First-principles data

Cd4ZnSe4Te (R3m), +2% uniaxial strain along [0001] / Stillinger-Weber (force field) / volume per atom 28.0 A^3/atom
CsCl-type ScRu, +1.5% biaxial strain in the (001) plane / DFT (r2SCAN) / volume per atom 16.7 A^3/atom; vs measured: unstrained ScRu (Pm-3m): volume 16.43 Å³/atom (diffraction)
tetragonal HfTaC$_2$ (P4/mmm) / DFT (LDA) / volume per atom 11.3 A^3/atom
orthorhombic Cd$_2$ZnF$_6$ (Immm) / PET-MAD-S 1.6 (machine-learned potential) / volume per atom 12.1 A^3/atom
tetragonal W$_2$RuAl$_5$ (P4/mmm) / MACE-MPA-0 (machine-learned potential) / volume per atom 14.8 A^3/atom
hexagonal CdSe, started as Cmc21 / Stillinger-Weber (force field) / volume per atom 27.7 A^3/atom; vs measured: volume 28.05 Å³/atom (diffraction)
trigonal Ga$_3$NPAs (P3m1) / DFT (PBEsol) / volume per atom 17.9 A^3/atom
diamond-cubic Ge (Fd$\bar{3}$m) / vdW-DF2 / volume per atom 26.7 A^3/atom; vs measured: volume 22.63 Å³/atom (diffraction)
hexagonal Y$_2$CoSb$_2$ (P6$_3$/mmc) / DFT (PBE) / volume per atom 24.3 A^3/atom
trigonal BaZnO$_2$ (P3$_1$21), +1.5% biaxial strain in the (0001) plane / rigid-ion Morse (force field) / volume per atom 17.3 A^3/atom; vs measured: unstrained BaZnO2 (P3121): volume 16.84 Å³/atom (diffraction)
Ni4AgAuSn2 (P4/mmm), -0.75% biaxial strain in the (001) plane / MACE-MPA-0 (machine-learned potential) / volume per atom 14.7 A^3/atom
monoclinic ZrSi$_2$N$_4$ (Pm), -3.6% uniaxial strain along [010] / GFN1-xTB (tight binding) / volume per atom 12.5 A^3/atom
tetragonal K$_2$TaVS$_6$ (P4/mmm) / DFT (LDA) / volume per atom 20.5 A^3/atom
Ti3Cr3S (Cm), +1.6% biaxial strain in the (010) plane / PET-MAD-S 1.6 (machine-learned potential) / volume per atom 14.2 A^3/atom
trigonal ordered Cd$_{0.5}$Zn$_{0.5}$Te (P3m1) / DFT (r2SCAN) / volume per atom 31.9 A^3/atom
monoclinic NaNiMo$_2$O$_8$ (P2/c) / PBE+U / volume per atom 11.9 A^3/atom
tetragonal PtSi$_4$ (P4/nbm), -3% uniaxial strain along [100] / DFT (PBE) / volume per atom 15.2 A^3/atom
wurtzite CdTe (P63mc) / DFT (PBE) / volume per atom 36.5 A^3/atom; vs measured: CdTe (F-43m): volume 34.01 Å³/atom (diffraction)
Cd1 Cs1 F2 I1 (Pmmm) / DFT (PBE) / volume per atom 27.7 A^3/atom
hexagonal NbW$_3$Se$_8$ (P$\bar{6}$m2) / DFT (LDA) / volume per atom 19.8 A^3/atom
cubic KCaZrTaO$_6$ (F$\bar{4}$3m) / AM05 / volume per atom 13.2 A^3/atom
hexagonal CsMgCl$_3$ / DFT (PBE) / volume per atom 30.1 A^3/atom
trigonal Ga$_3$NAsSb (P3m1) / PET-MAD-S 1.6 (machine-learned potential) / volume per atom 20.6 A^3/atom
GeSi3O8 (C2/m), +0.5% biaxial strain in the (100) plane / SevenNet-0+D3(BJ) (machine-learned potential) / volume per atom 8.3 A^3/atom
tetragonal GeSb$_2$Te$_4$ (I$\bar{4}$m2), at 2 GPa / MACE-MPA-0 (machine-learned potential) / volume per atom 30.6 A^3/atom
emplectite CuBiS$_2$ / DFT (PBE) / volume per atom 22.5 A^3/atom; vs measured: volume 21.81 Å³/atom (diffraction)
orthorhombic KCNS (Pbcm) / vdW-DF / volume per atom 22.4 A^3/atom; vs measured: volume 20.93 Å³/atom (diffraction)
monoclinic In$_4$Ga$_2$Sb$_3$As$_3$ (Cm) / DFT (PBE) / volume per atom 30.8 A^3/atom
monoclinic Ag$_3$Cu$_3$In$_2$ (Pm) / DFT (PBE) / volume per atom 16.7 A^3/atom
4H-ZnS, +2.4% biaxial strain in the (0001) plane / DFT (PBEsol) / volume per atom 19.8 A^3/atom; vs measured: unstrained ZnS (4-layer polytype, P63mc): volume 19.81 Å³/atom (diffraction)
PdBr2 (R-3m) / DFT (LDA) / volume per atom 22.0 A^3/atom; vs measured: PdBr2 (C2/c): volume 27.39 Å³/atom (diffraction)
InGa3TeSe3 (P3m1), +1% biaxial strain in the (0001) plane / MACE-MPA-0+D3(BJ) (machine-learned potential) / volume per atom 27.3 A^3/atom